[PBE] Mg3Er2Co2 (Pnma): atomic volume = 20 Å³ per atom
[PBEsol] rhombohedral lithium scandium tetrafluoride (R-3m, no. 166), at 2.5 GPa: atomic volume = 11 Å³ per atom
[PET-OMAD-S+D3(BJ) (machine-learned potential)] PbHgSeTe (P63mc), +0.8% biaxial strain in the (0001) plane: atomic volume = 33 Å³ per atom
[CHGNet 0.3.0+D3(BJ) (machine-learned potential)] Cd2ZnS3 (P3m1): atomic volume = 23 Å³ per atom
[PET-OMAD-S (machine-learned potential)] rhombohedral ScInN2 (R-3m, no. 166): atomic volume = 12 Å³ per atom
[PBE] tetragonal CdZn5O6 (P-4m2, no. 115): atomic volume = 13 Å³ per atom
[PBEsol] trigonal HgZnS2 (P3m1, no. 156), at 3 GPa: atomic volume = 21 Å³ per atom
[PET-OMat-S (machine-learned potential)] zinc-blende iron mononitride (F-43m, no. 216), +1.6% uniaxial strain along [110]: atomic volume = 9 Å³ per atom [experiment: unstrained FeN (F-43m): volume 9.99 Å³/atom (diffraction)]